Calculated properties

| Crystal | Symmetry | System | experimental value | Theory | Cell volume per atom [Å³ per atom] |
|---|---|---|---|---|---|
| HP2-SiS₂ | P2₁/c | - | SiS2 (I-42d): volume 21.34 Å³/atom (diffraction) | PET-OMAD-S (machine-learned potential) | 22.1 |
| CuAu₆In₂ | C2/m | - | - | r2SCAN | 17.8 |
| HfSn₃O₈ | P2 | - | - | r2SCAN | 12.0 |
| GaSbSe | Cm | - | - | rev-vdW-DF2 | 29.6 |
| RbKNaSb | P6₃mc | - | - | LDA | 36.1 |
| C₄H₁₀F₄GeS₂ | P2₁/c | - | volume 10.28 Å³/atom (120 K, diffraction) | r2SCAN+rVV10+SOC | 9.8 |
| Y₂Co₄Si₃P | P4mm | no spin | - | SOGGA | 13.8 |
| C₂H₈INOGe | P1̄ | at 4.5 GPa | - | rVV10 | 10.0 |